Simulation summary

| Compound | Symmetry | Case | Theory | Volume per atom [Å³/atom] | experiment |
|---|---|---|---|---|---|
| tetragonal TiNiSi2 | P4/mmm, tetragonal | -1% biaxial strain in the (001) plane | PBE | 12.7 | - |
| HfZrO4 | Pmmn | - | PET-OMAD-S (machine-learned potential) | 11.0 | - |
| tetragonal Ti2Co3Al3 | P-4m2, tetragonal | - | EAM (force field) | 14.7 | - |
| hcp Co | P6_3/mmc, hexagonal | - | SevenNet-0 (machine-learned potential) | 10.8 | volume = 11.07 Å³/atom (diffraction) |
| monoclinic CdCuV2O7 | C2, monoclinic | - | SevenNet-l3i5 (machine-learned potential) | 13.4 | - |
| rhombohedral ordered Ge0.25Si0.75C | R3m, rhombohedral | at 5 GPa | PBEsol | 10.6 | - |
| hexagonal CdIn2GeO6 | P-6m2, hexagonal | - | r2SCAN | 13.1 | - |
| tetragonal Mg4SSeTe2 | P-42m, tetragonal | - | PBEsol | 28.5 | - |